DFT results

According to r²SCAN+rVV10, triclinic Zn3HgMg8Te12 in P1 has a crystallographic density D_x of 4.57 g/cc, an energy above the convex hull of competing phases of 14 meV atom⁻¹ and a crystal binding energy relative to isolated atoms of 2.92 eV atom⁻¹. At the r²SCAN level, orthorhombic AlSm2Ge3 in Pnma shows a bulk modulus B of 77 GPa. According to r²SCAN, monoclinic ZnCa2Ge2 in C2/m has a bulk modulus B of 56 GPa. At the r²SCAN level, tetragonal SnMg2Gd in P4/mmm shows a volume per atom of 24.3 Å^3/atom. According to r²SCAN, rhombohedral Cu3LiS3 in R-3 has a volume per atom of 16.3 Å^3/atom. According to HSE, trigonal MgAg2Te2 in P-3m1 has a calculated minimum direct energy gap of 1.45 eV and a calculated SOC-corrected band gap of 1.11 eV. According to an estimate of Ce³⁺'s light (r²SCAN+U ΔSCF and a learned potential's force constants), Lu6Ge4O17 in P2/c has an estimated Stokes shift for trivalent cerium of 0.61 eV and an estimated spectral width of each of the two luminescence bands of trivalent cerium at 300 K of 329 meV. At the r²SCAN level, the (001) surface of CoIr2Te6 in C2/m (no spin) shows an E_vac − E_F of 5.08 eV. At the r²SCAN level, Heusler MnRh2Ge in Fm-3m shows a modulus of rigidity (G) of 65 GPa and a tensile modulus of 178 GPa. At the HSE level, cubic WNiSrBaO6 in F-43m (wavelength: 589) shows a refractive index n at 589 nm from the HSE06 band structure of 2.16 and an optical birefringence at a wavelength of 589 nm based on the HSE06 electronic structure of 0.000. At the HSE level, monoclinic ZrTl2Te3 in P2_1/m shows a calculated bandgap energy of 0.40 eV. At the r²SCAN+rVV10 level, NbGaGe in Cmcm shows a bulk modulus B of 149 GPa. At the rev-vdW-DF2 level, rhombohedral ScBiSe3 in R3m shows a total magnetic moment per atom of 0.00 μB/atom. According to r²SCAN+U, orthorhombic Mo8AlGa7O32 in Fmm2 has a largest atom-resolved magnetic moment of 0.54 μ_B, a volume magnetization μ_0M of 0.00 T and a magnetic energy difference ΔE = E_other − E_FM (lowest-energy other order) of -8 meV per magnetic atom. According to HSE, mullite-type PbAlO4B has a calculated minimum direct energy gap of 4.29 eV, a crystallographic density D_x of 6.27 g/cc and an energy above the convex hull of competing phases of -17 meV atom⁻¹. At the r²SCAN level, monoclinic CuSi2P3 in Cc shows a total magnetic moment per atom of 0.00 μB/atom.